HSEsol predicts that ordered AlP₀.₆As₀.₄ (I-4m2, tetragonal) (ε_biax = -2.25% in the (110) plane) has a theoretical energy gap of 1.87 eV.
PBE predicts that α-cadmium sulphate has a theoretical energy gap of 3.04 eV.
HSE06@PBE predicts that ZrSi₅N₈ (Pm, monoclinic) (constrained to the GeSi₅N₈ lattice) has a theoretical energy gap of 4.43 eV.
PBEsol predicts that Sr₃Ca₃Au₂ZnHg (Amm2, orthorhombic) (ε_biax = +1.2% in the (001) plane) has a theoretical energy gap of 0.00 eV.
PBE predicts that NiPd₂Zn (P4/mmm, tetragonal) has a theoretical energy gap of 0.00 eV.
HSE06@PBE predicts that lithium bismuthate (R-3, rhombohedral) has a theoretical energy gap of 2.45 eV. In experiments on LiBiO3 (Pccn), the optical gap is 1.7 eV (diffuse reflectance).
PBE0@PBE gives BeZn₃Te₄ (Cm, monoclinic) (under uniaxial strain of +2% in the [001] direction) a theoretical energy gap of 3.04 eV.
LAK gives Nb₂CN (P4/nmm, tetragonal) a theoretical energy gap of 0.00 eV.
r2SCAN gives KCdI3 (Pm-3m) (on the lattice of KGeI3) a theoretical energy gap of 0.21 eV.
PBE gives CaMn₂Pb₂ (I4/mmm, tetragonal) (magnetic moments reversed on every other (110) plane) a theoretical energy gap of 0.00 eV.
rev-vdW-DF2 predicts that MnP-type nickel germanide (ε_biax = +1% in the (010) plane) has a theoretical energy gap of 0.00 eV.
PBEsol gives SiGe2P4 (P21/m) a theoretical energy gap of 0.00 eV.
HSE06@PBE predicts that YGa₂Al₃N₆ (P3m1, trigonal) (+3% biaxial (11-20) strain at constant perpendicular cell length) has a theoretical energy gap of 2.81 eV.
HSE06 gives In₃Al₃N₄As₂ (P3m1, trigonal) a theoretical energy gap of 0.00 eV.
GW (G₀W₀@PBE) predicts that Ga₂AlSb₂As (P3m1, trigonal) has a theoretical energy gap of 0.84 eV.
PBE0@PBE predicts that NaHSeO4 (P21/c) has a theoretical energy gap of 6.57 eV.
optB88-vdW gives Pb₁₁Bi (Pmm2, orthorhombic) (under uniaxial strain of -0.8% in the [001] direction) a theoretical energy gap of 0.00 eV.
LDA gives Co₂Ni (Cm, monoclinic) (under uniaxial strain of +3% in the [001] direction) a theoretical energy gap of 0.00 eV.
PBE0@PBE predicts that a sheet of Bi5SbSeTe8 (+1.5% uniaxial strain along a shortest lattice vector) has a theoretical energy gap of 1.68 eV.
PBEsol gives zirconium disulfide (P2₁/c, monoclinic) (+1.6% biaxial (010) strain at constant perpendicular cell length) a theoretical energy gap of 0.63 eV. As measured, unstrained ZrS2 (phase not stated) has a band gap of 1.68 eV (single crystal, 298 K, indirect, E perpendicular to c, optical transmission).
RPBE predicts that SrO (P63/mmc) (started as P63/mmc) has a theoretical energy gap of 2.92 eV. Measurements on SrO (Fm-3m) find a band gap of 5.8 eV.
HSE06@PBE predicts that ordered CdS₀.₁Se₀.₉ (Cm, monoclinic) ([010]–[100] shear strain: +3%) has a theoretical energy gap of 1.36 eV.
rVV10 gives ordered GaTe₀.₂₅Se₀.₇₅ (P3m1, trigonal) (remark: doubtful: the gap is so narrow that the bands may be crossed or inverted) a theoretical energy gap of 0.12 eV.
PBEsol gives rock-salt cadmium telluride (constrained to the HgTe lattice) a theoretical energy gap of 0.00 eV. Measurements on unstrained CdTe (F-43m) find a band gap of 1.56 eV (0 K).
r2SCAN predicts that HfZrTi₂O₈ (P2, monoclinic) (under uniaxial strain of +1.5% in the [010] direction) has a theoretical energy gap of 3.55 eV.
r2SCAN predicts that ScGaO3 (R32) has a theoretical energy gap of 4.58 eV.
LAK gives GaAl₂N₃ (C222, orthorhombic) (2.5 GPa) a theoretical energy gap of 4.37 eV. In the lab, GaAl2N3 (alloy, P63mc) shows a band gap of 4.87 eV (film, optical transmittance and reflectance).
vdW-DF-C09 predicts that Mo2Pt3 (P-3m1) has a theoretical energy gap of 0.00 eV.
PBEsol gives RuNiGeSi (P21/m) a theoretical energy gap of 0.00 eV.
LAK predicts that ordered Ta₀.₂₅Nb₀.₇₅O₂ (C2/m, monoclinic) (5 GPa) has a theoretical energy gap of 0.00 eV.
PBEsol predicts that B₂NP (R3m, rhombohedral) (remark: doubtful: the gap is so narrow that the bands may be crossed or inverted) has a theoretical energy gap of 0.06 eV.
MS2 gives Cr2MoO9 (Cmmm) a theoretical energy gap of 0.00 eV.